According to DFT-PBEsol, a 2D sheet of WHfSe$_{2}$Te$_{2}$ has an electronic density of states near the Fermi level (within about 0.2 eV) of 0.589 states/eV per atom.

At the DFT (LDA) level, rock-salt ScS (Fm-3m) shows an electronic density of states near the Fermi level (within about 0.2 eV) of 0.489 states/eV per atom and a mean magnitude of the group velocity on the Fermi surface of 7.680 10⁵ m/s.

At the DFT-PBE level, NbTi$_{3}$B$_{4}$ (Pm) (-3.6% (010) biaxial strain) shows an electronic density of states near the Fermi level (within about 0.2 eV) of 0.460 states/eV per atom, a ΔE vs. the undeformed cell of 49.27 meV/atom and a mean biaxial stress (tension positive) of -21.24 GPa.

At the DFT-PBEsol level, Pd$_{2}$TiZrSi$_{4}$ (Pm) (+1% (100) biaxial strain) shows an electronic density of states near the Fermi level (within about 0.2 eV) of 0.303 states/eV per atom, a ΔE vs. the undeformed cell of 1.396 meV/atom and a mean biaxial stress (tension positive) of 1.586 GPa.

According to DFT (r2SCAN), rhodium (P6$_{3}$/mmc) has an electronic density of states near the Fermi level (within about 0.2 eV) of 1.435 states/eV per atom.

At the DFT-PBE level, GaBSb$_{2}$ (R3m) (remark: doubtful) shows an electronic density of states near the Fermi level (within about 0.2 eV) of 0.044 states/eV per atom.

According to DFT-PBE, B20 manganese monogermanide (-1.5% (001) biaxial strain) has an electronic density of states near the Fermi level (within about 0.2 eV) of 0.433 states/eV per atom, a spin polarization near E$_{F}$ of -19.27 % and a maximum local spin moment of 2.264 Bohr magnetons. In experiments on unstrained MnGe (B20 cubic, P213), the ordered moment is 1.83 μB (for Mn, 10 K, neutron powder diffraction).

According to SCAN, Pt$_{4}$YLaSi$_{4}$ (Cmmm) (uniaxial strain ε = +1% along [100]) has an electronic density of states near the Fermi level (within about 0.2 eV) of 0.331 states/eV per atom.

According to DFT (r2SCAN), SnAu$_{2}$Sc$_{2}$ (P4/mbm) (at the lattice parameters of Sc$_{2}$Ni$_{2}$Sn) has an electronic density of states near the Fermi level (within about 0.2 eV) of 0.324 states/eV per atom.

At the DFT-PBEsol level, ZrSi$_{3}$C$_{2}$Ge$_{2}$ (P3m1) shows an electronic density of states near the Fermi level (within about 0.2 eV) of 0.337 states/eV per atom.

At the DFT (r2SCAN) level, TaNi3GeSi3 (Pm) shows an electronic density of states near the Fermi level (within about 0.2 eV) of 0.406 states/eV per atom.

At the RPBE level, Rb4CuPBr3 (P-6m2) shows an electronic density of states near the Fermi level (within about 0.2 eV) of 0.261 states/eV per atom and a maximum local spin moment of 0.001 Bohr magnetons.

At the DFT-PBE level, hexagonal BaVSe3 (P63/mmc) (spins alternating (0001) planes) shows an electronic density of states near the Fermi level (within about 0.2 eV) of 0.996 states/eV per atom, a maximum local spin moment of 0.862 Bohr magnetons and an energy relative to the ferromagnetically initialized configuration of 57.51 meV per V atom.

At the WC level, Au$_{4}$Ni (Im-3m) (at the lattice parameters of NiHg$_{4}$) (remark: doubtful) shows an electronic density of states near the Fermi level (within about 0.2 eV) of 0.851 states/eV per atom.

According to DFT (r2SCAN), Pb$_{3}$CuSe$_{2}$Te$_{2}$ (Pm) has an electronic density of states near the Fermi level (within about 0.2 eV) of 0.512 states/eV per atom.

According to DFT (LDA), Sn$_{5}$Si$_{3}$ (P1) (-1.6% (001) biaxial strain) has an electronic density of states near the Fermi level (within about 0.2 eV) of 0.159 states/eV per atom, a ΔE vs. the undeformed cell of 5.806 meV/atom and a mean biaxial stress (tension positive) of -1.019 GPa.